DFT results

When half-Heusler PbPdZr is calculated with r2SCAN, the magnetization M is 0.00 μB/atom.
We ran r2SCAN on IrO4Sc in P2/c and found that its magnetization M is 0.00 μB/atom.
When CuGaMg2S4 in I-4 is calculated with r2SCAN, the magnetization M is 0.00 μB/atom.
We ran r2SCAN on CrCuSe4Zr in Imma and found that its magnetization M is 0.00 μB/atom.
We ran r2SCAN+U on Ge2MoO6 in C2/c and found that its magnetization M is 0.22 μB/atom.
We ran r2SCAN on Fe13Ir3 in P4/mmm and found that its magnetization M is 2.42 μB/atom.
We ran r2SCAN on LaMn4Si2 in Cmmm and found that its magnetization M is 0.00 μB/atom.
When RbMg4As3 in P4/mmm is calculated with r2SCAN, the magnetization M is 0.00 μB/atom.
When barium trimolybdate in P2_1/c is calculated with r2SCAN, the magnetization M is 0.00 μB/atom.
When Cr5S8 in C2/m is calculated with r2SCAN (remark: the magnetic order is undecided), the magnetization M is 0.62 μB/atom.
We ran r2SCAN on B-tantalum(V) oxide and found that its magnetization M is 0.00 μB/atom.
When Co2Sc3Si3 in Cmcm is calculated with r2SCAN (remark: the magnetic order is undecided), the magnetization M is 0.00 μB/atom.
We ran r2SCAN on FeAu3 in P4/mmm and found that its magnetization M is 0.00 μB/atom. When FeAu3 (alloy, Fm-3m) is measured, the saturation moment per atom is 0.725 μB.
We ran HSE06 on NaTe in Pbcn and found that its magnetization M is 0.00 μB/atom.
When Fe2O7Sr3 in I4/mmm is calculated with r2SCAN (remark: the magnetic order is undecided), the magnetization M is 0.00 μB/atom.
We ran r2SCAN+rVV10 on RbLa(SeO3)2 in C2/c and found that its magnetization M is 0.00 μB/atom.